Calculated properties

Calculations on silica (P6322, no. 182) with r²SCAN (remark: doubtful) yield a hole mass (harmonic mean over directions) of 1.685 m_e.
Calculations on Ca2ZrHfO6 (R3m, no. 160) with SCAN (remark: doubtful: it includes the strain energy of another functional's geometry) yield an energy relative to the P4/mmm structure of -38.72 meV/atom.
Calculations on cubic CsCdCl3 (Pm-3m) (+3% biaxial strain in the (001) plane) with r²SCAN+D3(BJ) yield a volume of 29.8 Å³ per atom. In experiments on unstrained CsCdCl3 (Pm-3m), the volume is 28.12 Å³/atom (diffraction).
With GGA-PBE, we obtain for SSi3O8 (C2) an electron effective mass of 1.60 electron masses.
Calculations on Mg2HgZnSe4 (P4mm, no. 99) with vdW-DF-cx (remark: doubtful: it relaxed to a cell whose proportions differ from the given one's by over 8%) yield a volume of 21.0 Å³ per atom.
With GGA-PBEsol, we obtain for Cu2GaAlTe4 (I-4) (-0.5% biaxial strain in the (001) plane) a strain normal to the (001) plane of 0.580 %.
Calculations on sodium niobate (Amm2, no. 38) with GW (G0W0 from PBE) yield a theoretical band gap of 3.42 eV. Measurements on NaNbO3 (Pbcm) find a band gap of 3.26 eV.
With GGA-PBEsol, we obtain for ordered Mg0.5Zn0.5Se (P63mc, no. 186) (remark: doubtful: it includes the strain energy of another functional's geometry) a formation energy of -0.91 eV per atom.